With HSE06, we obtain for K2SiAsP in Ima2 (-0.8% uniaxial strain along [001]) a unit cell dimension a of 6.236 Å, a cell length b of 13.19 Å, a cell length c of 6.922 Å, a crystal density of 2.474 g/cm³, an average distance from each atom to its closest neighbor of 2.726 Å and a minimum first-shell coordination distance d_min of As of 2.372 Å.
Calculations on Cd2As3I in C2/c (+2% biaxial strain in the (010) plane) with r2SCAN yield a unit cell dimension a of 8.695 Å, a cell length b of 9.524 Å, a cell length c of 8.213 Å, a crystal density of 5.725 g/cm³, an average distance from each atom to its closest neighbor of 2.621 Å and a minimum first-shell coordination distance d_min of Cd of 2.691 Å. When Cd2As3I (C2/c) is measured, a = 8.436, b = 9.594, c = 7.952 Å (diffraction structure refinement, on the paper's own axes).
With r2SCAN, we obtain for Ag1 Pt5 in No. 123 a unit cell dimension a of 2.781 Å, a cell length c of 12.09 Å, a crystal density of 19.25 g/cm³, an average distance from each atom to its closest neighbor of 2.780 Å, a minimum first-shell coordination distance d_min of Pt of 2.779 Å and a longest Pt bond length in the first coordination shell of 2.885 Å.
Calculations on FeB-type MnB in No. 62 (-0.75% (010) biaxial strain) with r2SCAN yield a unit cell dimension a of 5.446 Å, a cell length b of 2.969 Å, a cell length c of 4.078 Å, a crystal density of 6.622 g/cm³, an average distance from each atom to its closest neighbor of 1.977 Å and a minimum first-shell coordination distance d_min of B of 1.801 Å. Experiment gives MnB (Pnma) a = 5.56, b = 2.977, c = 4.145 Å (diffraction, on the paper's own axes). Experiment gives unstrained MnB (Pnma) a density of 6.2 g/cm³ (288 K).
Calculations on K3NaNb4O12 in Im-3m (-1.2% biaxial strain in the (111) plane) with r2SCAN yield a unit cell dimension a of 7.932 Å, a crystal density of 4.686 g/cm³, an average distance from each atom to its closest neighbor of 2.142 Å, a minimum first-shell coordination distance d_min of Nb of 1.983 Å, a longest Nb bond length in the first coordination shell of 1.983 Å and an ε⊥ (normal to the (111) plane) of 1.004 %.
Calculations on C1 Cl1 F3 in No. 36 with HSE06+D3 (remark: doubtful: two programs disagree under rev-vdW-DF2) yield a unit cell dimension a of 7.281 Å, a cell length b of 9.703 Å and a cell length c of 4.781 Å.
With r2SCAN, we obtain for Ge1 Nb4 Pd4 Si3 in No. 6 a unit cell dimension a of 6.492 Å, a cell length b of 3.762 Å, a cell length c of 7.503 Å, a crystal density of 8.647 g/cm³, an average distance from each atom to its closest neighbor of 2.509 Å and a conventional unit cell angle β of 90.02 deg.
Calculations on As3 Co2 Sr2 in No. 12 with PBE yield a unit cell dimension a of 15.98 Å, a cell length b of 4.029 Å, a cell length c of 11.53 Å and a conventional unit cell angle β of 124.2 deg.
With r2SCAN, we obtain for In1 Te1 in No. 221 a unit cell dimension a of 3.860 Å, a crystal density of 6.999 g/cm³ and an average distance from each atom to its closest neighbor of 3.343 Å. In the lab, In1 Te1 (I4/mcm) shows a density of 6.29 g/cm³ (298 K).
Calculations on Cs2 F5 In1 in No. 123 (-1.5% (001) biaxial strain) with HSE06 yield a unit cell dimension a of 6.663 Å, a cell length c of 4.281 Å, a crystal density of 4.155 g/cm³, an average distance from each atom to its closest neighbor of 2.351 Å, a minimum first-shell coordination distance d_min of Cs of 3.197 Å and a longest Cs bond length in the first coordination shell of 3.332 Å.
Calculations on Fe1 Hf2 Sn2 Zr4 in No. 38 with PBEsol yield a unit cell dimension a of 3.398 Å, a cell length b of 13.70 Å, a cell length c of 7.931 Å, a crystal density of 9.134 g/cm³ and an average distance from each atom to its closest neighbor of 2.792 Å.
Calculations on Au5 Cr1 in No. 65 with PBEsol yield a unit cell dimension a of 4.088 Å, a cell length b of 12.26 Å, a cell length c of 4.037 Å, a crystal density of 17.02 g/cm³, an average distance from each atom to its closest neighbor of 2.844 Å and a minimum first-shell coordination distance d_min of Au of 2.842 Å.
With r2SCAN, we obtain for Sn2GeTe3 in C2/c a unit cell dimension a of 7.663 Å, a cell length b of 13.23 Å, a cell length c of 7.637 Å, a crystal density of 6.299 g/cm³, an average distance from each atom to its closest neighbor of 3.057 Å and a conventional unit cell angle β of 109.3 deg.
With r²SCAN+D3(BJ), we obtain for C4 N5 Se3 in No. 2 a unit cell dimension a of 4.274 Å, a cell length b of 8.577 Å, a cell length c of 10.14 Å, a crystal density of 3.366 g/cm³, an average distance from each atom to its closest neighbor of 1.475 Å and a minimum first-shell coordination distance d_min of C of 1.317 Å.
With PBEsol, we obtain for Au6 Sn5 in No. 12 a unit cell dimension a of 29.90 Å, a cell length b of 4.173 Å, a cell length c of 3.785 Å, a crystal density of 12.49 g/cm³, an average distance from each atom to its closest neighbor of 2.806 Å and a conventional unit cell angle β of 90.06 deg.
With HSE06+D3, we obtain for Cl3 F3 Ge1 Si1 in No. 12 (3 GPa) a unit cell dimension a of 12.51 Å, a cell length b of 9.103 Å, a cell length c of 5.651 Å, a crystal density of 2.731 g/cm³, an average distance from each atom to its closest neighbor of 1.853 Å and a minimum first-shell coordination distance d_min of Si of 1.992 Å.
With r2SCAN, we obtain for ilmenite ZnSnO3 a unit cell dimension a of 5.310 Å, a cell length c of 14.08 Å, a crystal density of 6.727 g/cm³, an average distance from each atom to its closest neighbor of 2.035 Å, a minimum first-shell coordination distance d_min of O of 2.032 Å and a longest O bond length in the first coordination shell of 2.294 Å. In experiments on ZnSnO3 (R-3), a = 5.284, c = 14.091 Å (powder, X-ray diffraction).
With r2SCAN, we obtain for Cd1 Mg1 O4 Zn2 in No. 160 (+2% uniaxial deformation along [0001]) a unit cell dimension a of 3.271 Å, a cell length c of 33.59 Å, a crystal density of 5.305 g/cm³, an average distance from each atom to its closest neighbor of 1.996 Å, a minimum first-shell coordination distance d_min of Mg of 1.975 Å and a longest Mg bond length in the first coordination shell of 1.992 Å.
With r2SCAN, we obtain for orthorhombic LaTaO4 (+3% uniaxial deformation along [100]) a unit cell dimension a of 4.074 Å, a cell length b of 14.68 Å, a cell length c of 5.560 Å, a crystal density of 7.669 g/cm³, an average distance from each atom to its closest neighbor of 2.029 Å and a minimum first-shell coordination distance d_min of Ta of 1.905 Å. In the lab, LaTaO4 (Cmc21) shows a = 3.948, b = 14.688, c = 5.679 Å (diffraction, on the paper's own axes).
Calculations on Mg2 O4 Sn1 in No. 12 with r2SCAN yield a unit cell dimension a of 10.81 Å, a cell length b of 3.168 Å, a cell length c of 5.133 Å, a crystal density of 4.808 g/cm³, an average distance from each atom to its closest neighbor of 1.971 Å and a conventional unit cell angle β of 114.6 deg. Experiment gives Mg2 O4 Sn1 (Fd-3m) a density of 4.74 g/cm³.
With HSE06, we obtain for Ca1 Ga2 Se2 Te2 in No. 66 a unit cell dimension a of 6.557 Å, a cell length b of 10.93 Å, a cell length c of 11.27 Å, a crystal density of 4.874 g/cm³, an average distance from each atom to its closest neighbor of 2.604 Å and a minimum first-shell coordination distance d_min of Se of 2.417 Å.
With PBEsol, we obtain for chalcopyrite CuGaS2 in I-42d a unit cell dimension a of 5.284 Å, a cell length c of 10.48 Å, a crystal density of 4.480 g/cm³ and an average distance from each atom to its closest neighbor of 2.276 Å. When it is measured, a = 5.36, c = 10.49 Å (chalcopyrite, 298 K) and the density is 4.38 g/cm³ (chalcopyrite, 298 K).
With PBEsol, we obtain for Ni2CoSn in F-43m a unit cell dimension a of 5.839 Å, a crystal density of 9.842 g/cm³ and an average distance from each atom to its closest neighbor of 2.528 Å.
Calculations on Hf1 S6 Ti1 Zr1 in No. 8 with r²SCAN+D3(BJ) yield a unit cell dimension a of 13.15 Å, a cell length b of 3.571 Å, a cell length c of 8.482 Å, a crystal density of 4.405 g/cm³, an average distance from each atom to its closest neighbor of 2.479 Å and a conventional unit cell angle β of 105.2 deg.
Calculations on Sr2LiAuIn4 in Amm2 with r2SCAN yield a unit cell dimension a of 7.709 Å, a cell length b of 4.792 Å, a cell length c of 11.25 Å, a crystal density of 6.703 g/cm³ and an average distance from each atom to its closest neighbor of 2.978 Å.
Calculations on La2 Lu1 O6 Y1 in No. 6 with PBEsol yield a unit cell dimension a of 5.828 Å, a cell length b of 3.745 Å, a cell length c of 6.589 Å, a crystal density of 7.364 g/cm³, an average distance from each atom to its closest neighbor of 2.256 Å and a conventional unit cell angle β of 90.64 deg.
With r2SCAN, we obtain for Ag5 Ti2 in No. 166 (12 GPa) a unit cell dimension a of 2.833 Å, a cell length c of 47.83 Å, a crystal density of 9.514 g/cm³, an average distance from each atom to its closest neighbor of 2.784 Å, a minimum first-shell coordination distance d_min of Ti of 2.701 Å and a longest Ti bond length in the first coordination shell of 2.833 Å.
With r2SCAN, we obtain for La4PSbAs2 in Cmmm (-0.75% biaxial strain in the (001) plane) a unit cell dimension a of 8.791 Å, a cell length b of 12.41 Å, a cell length c of 4.439 Å, a crystal density of 5.884 g/cm³, an average distance from each atom to its closest neighbor of 3.068 Å and a minimum first-shell coordination distance d_min of Sb of 3.188 Å.
Calculations on Co2 Fe1 Ni1 in No. 119 (-1.6% (001) biaxial strain) with PBEsol yield a unit cell dimension a of 3.436 Å, a cell length c of 7.062 Å, a crystal density of 9.257 g/cm³, an average distance from each atom to its closest neighbor of 2.430 Å, a minimum first-shell coordination distance d_min of Ni of 2.430 Å and a longest Ni bond length in the first coordination shell of 2.463 Å.
With r2SCAN, we obtain for Magnéli phase V8O15 (+1.5% uniaxial deformation along [010]) a unit cell dimension a of 5.403 Å, a cell length b of 7.096 Å, a cell length c of 13.09 Å, a crystal density of 4.690 g/cm³, an average distance from each atom to its closest neighbor of 1.857 Å and a minimum first-shell coordination distance d_min of V of 1.729 Å. Experimentally, V8O15 (P-1) has a = 5.42 Å (four-circle X-ray diffraction, on the paper's own axes).
With rev-vdW-DF2, we obtain for SnPtS4 in P3m1 (-1% biaxial strain in the (0001) plane) a unit cell dimension a of 3.585 Å, a cell length c of 11.27 Å, a crystal density of 5.851 g/cm³, an average distance from each atom to its closest neighbor of 2.484 Å, a minimum first-shell coordination distance d_min of Pt of 2.403 Å and a longest Pt bond length in the first coordination shell of 2.407 Å.
Calculations on Fe5 Ho4 Si3 in No. 99 with PBE yield a unit cell dimension a of 4.009 Å and a cell length c of 13.10 Å.